DFT results

AgCuNi4Sn2 [R-3m] (uniaxially strained by +1.6% along [1-100]) was studied in LDA, where its DOS within ~0.2 eV of EF equals 0.575 states/eV per atom. Cd5S3Se3Zn [P3m1] (biaxially strained by -0.5% in the (0001) plane) was studied in HSE06@PBE, where its computed electronic band gap equals 1.5 eV. Ga2InN3 [P6_3mc] was studied in PET-OMat-S (machine-learned potential), where its ΔHf equals -0.3 eV/atom. CGeSi2 [P3m1] (uniaxially strained by +1.6% along [11-20]) was studied in PBEsol, where its volume equals 15 Å³ per atom. Within LDA, Ba2BiNbO6 [P4/mmm] (at 2.5 GPa) is found to have a DOS within ~0.2 eV of EF of 0.135 states/eV per atom. As measured, Fe0.333Co0.333Ni0.333 (alloy, Fm-3m) has a saturation moment per atom of 1.702 μB (5 K, SQUID magnetometry). Within PBEsol, FeCoNi [P3m1] is found to have a magnetization M of 1.5 μ_B/atom. Ruddlesden–Popper O7Sr3Ti2 (uniaxially strained by -0.8% along [110]) was studied in PBE, where its energy difference ΔE with respect to the unstrained lattice equals 0.644 meV atom⁻¹ and its σ_uniaxial (tensile > 0) equals -1.780 GPa. ordered W0.5Mo0.5Se2 [P-6m2] (biaxially strained by +3.6% in the (0001) plane, cell otherwise fixed) was studied in PBE+D3(BJ), where its energy difference ΔE with respect to the unstrained lattice equals 33.87 meV atom⁻¹ and its direction-averaged in-plane stress σip (positive for tension) equals 7.208 GPa.